First-principles data

Within DFT (PBEsol), SrMgZn5 (space group I-4m2) (remark: without LO-TO splitting) is found to have a top optical phonon of 309 cm⁻¹.
V2PdAsS4 (space group P-3m1) was studied in DFT (PBEsol) (remark: without LO-TO splitting), where its top optical phonon equals 521 cm⁻¹.
WZnO4 (space group P2/c) was studied in DFT (PBEsol) (remark: without LO-TO splitting), where its top optical phonon equals 880 cm⁻¹. Experimentally, it has a highest zone-centre phonon of 906 cm⁻¹ (Raman spectroscopy).
Zn5CdS4Se2 (space group P3m1) (+2.25% shear strain between [11-20] and [1-100]) was studied in hybrid DFT (HSE06) (remark: without LO-TO splitting), where its top optical phonon equals 333 cm⁻¹.
Within hybrid DFT (HSE06), InVTiC (space group P63mc) (remark: without LO-TO splitting) is found to have a top optical phonon of 675 cm⁻¹.
WSnS4 (space group P2/m) was studied in optB88-vdW (remark: without LO-TO splitting), where its top optical phonon equals 353 cm⁻¹.
Within r2SCAN+D3(BJ), double perovskite La2MgGeO6 (+3% uniaxial strain along [11-20]) (remark: without LO-TO splitting) is found to have a top optical phonon of 719 cm⁻¹.
Ga3Cu2La (space group P6/mmm) was studied in DFT (PBEsol) (remark: without LO-TO splitting), where its top optical phonon equals 249 cm⁻¹.
Pd3Sn (space group Pmmn) (on the lattice of Cu3Sn) was studied in DFT (r2SCAN) (remark: without LO-TO splitting), where its top optical phonon equals 298 cm⁻¹.
Al2CuSe4 (space group P-42m) was studied in PET-OMAD-S (machine-learned potential) (remark: without LO-TO splitting), where its top optical phonon equals 388 cm⁻¹.
Within r2SCAN+D3(BJ), YBr2Cl (space group P1) (on the lattice of ScBr2Cl) (remark: without LO-TO splitting) is found to have a top optical phonon of 288 cm⁻¹.
Within DFT (PBEsol), ZrTa2Mg (space group P4mm) (remark: without LO-TO splitting) is found to have a top optical phonon of 234 cm⁻¹.